{"formula": "cobalt mononitride (CoN)", "sg": "No. 216", "case": "-3.6% strain along [111], no Poisson relaxation", "xc": "PBE", "DOS near EF (about ±0.2 eV) [states/eV per atom]": 0.712, "⟨vF⟩ [10⁵ m/s]": 4.973, "E(ε) − E(0) [meV/atom]": 13.49, "σ_uniaxial (tensile > 0) [GPa]": -12.95}
{"formula": "Hg3SSeTe", "sg": "No. 156", "xc": "SevenNet-0 (machine-learned potential)", "c44 [GPa]": 7.42, "polycrystalline Poisson's ratio ν (Hill average)": 0.398, "polycrystalline longitudinal sound velocity [km/s]": 2.613, "aggregate shear-wave velocity VS [km/s]": 1.074, "Debye temperature from elastic constants [K]": 114.5}
{"formula": "HfCo4As2", "sg": "Pmn21", "xc": "PBE", "magnetic moment [Bohr magnetons per atom]": 0.00}
{"formula": "GaSr2SbO6", "sg": "No. 124", "xc": "MACE-MPA-0 (machine-learned potential)", "heat of formation [eV per atom]": -2.35}
{"formula": "Sn3CuZr5", "sg": "No. 193", "xc": "PBEsol", "atomic volume [Å^3/atom]": 20.5}
{"formula": "Pb3O4", "sg": "P42/mbc", "xc": "PBEsol", "atomic volume [Å^3/atom]": 18.5, "experimental value": "volume = 18.20 Å³/atom (293 K, diffraction)"}
{"formula": "ordered InAl0.5Ga0.5O3", "sg": "No. 8", "case": "biaxial ε∥ = +3%, (100) plane", "xc": "PBEsol", "calculated bandgap [eV]": 1.58}
{"formula": "ordered W0.25Mo0.75S0.75Te1.25", "sg": "No. 6", "case": "biaxial ε∥ = -0.8%, (001) plane", "xc": "rev-vdW-DF2", "remark": "doubtful", "electron effective mass [m_0]": 0.59}
{"formula": "PtTiSSe3", "sg": "No. 156", "xc": "PBE+D3(BJ)", "atomic volume [Å^3/atom]": 20.1}
{"formula": "CoW2", "sg": "No. 69", "xc": "optB86b-vdW", "DOS near EF (about ±0.2 eV) [states/eV per atom]": 0.568, "⟨vF⟩ [10⁵ m/s]": 4.662}
{"formula": "Hf3CN2", "sg": "No. 10", "xc": "PBEsol", "heat of formation [eV per atom]": -1.71}
{"formula": "cubic perovskite barium titanium oxide", "xc": "PBE", "Hill shear modulus [GPa]": 106.4, "E_Hill [GPa]": 261.8, "c11 [GPa]": 279.6, "c12 [GPa]": 102.8, "c44 [GPa]": 120.4, "experimental value": "Young's modulus = 120 GPa (cubic, ceramic, above Tc), C11 = 214 GPa (cubic), C12 = 140 GPa (cubic), C44 = 119 GPa (cubic); BaTiO3 (P4mm): shear modulus = 37 GPa (298 K)"}
{"formula": "ordered PtGe0.5Si0.5", "sg": "No. 11", "xc": "optB86b-vdW", "heat of formation [eV per atom]": -0.56}
{"formula": "SnGeSb4Te8", "sg": "C2/m", "xc": "HSE06@PBE", "remark": "doubtful: the step to a band edge, which was taken from another method's bands, may not hold here", "calculated bandgap [eV]": 0.34}
{"formula": "PtCdH6", "sg": "No. 148", "case": "under 6 GPa", "xc": "LDA", "reciprocal of the direction-averaged inverse hole effective mass [m_0]": 0.473}
{"formula": "MoSSe", "sg": "No. 186", "case": "biaxial ε∥ = +2.4%, (0001) plane", "xc": "PBE0", "calculated bandgap [eV]": 1.79, "experimental value": "MoSSe (P3m1): band gap = 1.96 eV (film, 1 layer, 13 K, scanning tunnelling spectroscopy)"}